Simulation summary

DFT (PBEsol) predicts that ZrSe2 [P21/c] (remark: without LO-TO splitting) has a highest zone-center phonon frequency of 247 cm⁻¹.
rev-vdW-DF2 gives Ta2W2SSe7 [P3m1] (remark: doubtful: it includes the strain energy of another functional's geometry) a formation energy of -0.70 eV per atom.
PET-OMat-S (machine-learned potential) gives Pt3PdSi4 [Pm, no. 6] a volume of 15.3 Å³ per atom.
Experiment gives SnS2 (P-3m1) a formation enthalpy of -0.5307 eV/atom (hexagonal, 298.15 K). PET-MAD-S 1.6+D3(BJ) (machine-learned potential) predicts that 2H-SnS2 [P-3m1, no. 164] has a formation energy of -0.60 eV per atom.
Experiment gives unstrained ZnSe (F-43m) an electronic permittivity of 6.2 and a refractive index of 2.4 (mean value). DFT (PBE) predicts that hexagonal ZnSe ((0001) in-plane biaxial strain of -2%) (remark: doubtful) has a mean electronic relative permittivity of 7.162 and a long-wavelength refractive index (mean over directions) of 2.676.
Experiment gives Ti (P6/mmm) a bulk modulus of 111 GPa (polycrystal, resonant ultrasound). PET-OMAD-S (machine-learned potential) gives Ti [P6/mmm, no. 191] a bulk modulus of 102 GPa.
DFT (PBEsol) predicts that TaTi3Si8 [Pmm2, no. 25] has a density of 5.399 g/cm³, a mean distance to the nearest neighbour of 2.496 Å, a lattice constant a of 3.519 Å, a lattice constant b of 3.573 Å, a lattice constant c of 13.43 Å and a mean distance from the Ta site to its 10 nearest neighbours of 2.698 Å.
When unstrained TiO2 (P42/mnm) is measured, the volume is 10.39 Å³/atom (diffraction). Buckingham (force field) predicts that TiO2 [Pnma, no. 62] ((001) in-plane biaxial strain of +3%) (remark: doubtful: it relaxed to a cell whose proportions differ from the given one's by over 8%) has a volume of 17.3 Å³ per atom.
rev-vdW-DF2 gives h-BN a lowest optical phonon at the zone centre (negative if imaginary) of 36.19 cm⁻¹.
Experiment gives unstrained RbF (NaCl structure, Fm-3m) a bulk modulus of 26.2 GPa (298 K, adiabatic). MACE-MPA-0+D3(BJ) (machine-learned potential) gives RbF [Fm-3m, no. 225] (at the lattice parameters of CsF) a bulk modulus of 9 GPa.
Measurements on unstrained Fe3P (I-4) find an ordered moment of 2.12 μB (for Fe, neutron diffraction). DFT (PBEsol) gives schreibersite (Fe3P) (-1% uniaxial deformation along [001]) a density of states within about 0.4 eV of the Fermi level of 0.954 states/eV per atom, a spin polarisation near the Fermi level of -19.83 %, a largest spin moment on one atom of 2.045 μB, an energy relative to the unstrained cell of 0.809 meV/atom and a uniaxial stress, positive in tension of -2.615 GPa.
optB88-vdW gives ordered Hf0.25Zr0.75O2 [Pmmm, no. 47] (remark: doubtful) a hole mass (harmonic mean over directions) of 0.717 m_e.
DFT (r2SCAN) gives Pd4Pt2Si3 [Amm2] a formation energy of -0.72 eV per atom.
PET-OMat-S (machine-learned potential) gives Sn3N4 [I-43d] a lowest optical phonon at the zone centre (negative if imaginary) of 80.06 cm⁻¹.
In experiments on RuAs2 (Pnnm), the band gap is 0.8 eV. WC gives marcasite-type RuAs2 a calculated band gap of 0.44 eV.
DFT (PBEsol) gives Li2SrNb2Se7 [I4/mmm, no. 139] a volume of 22.4 Å³ per atom.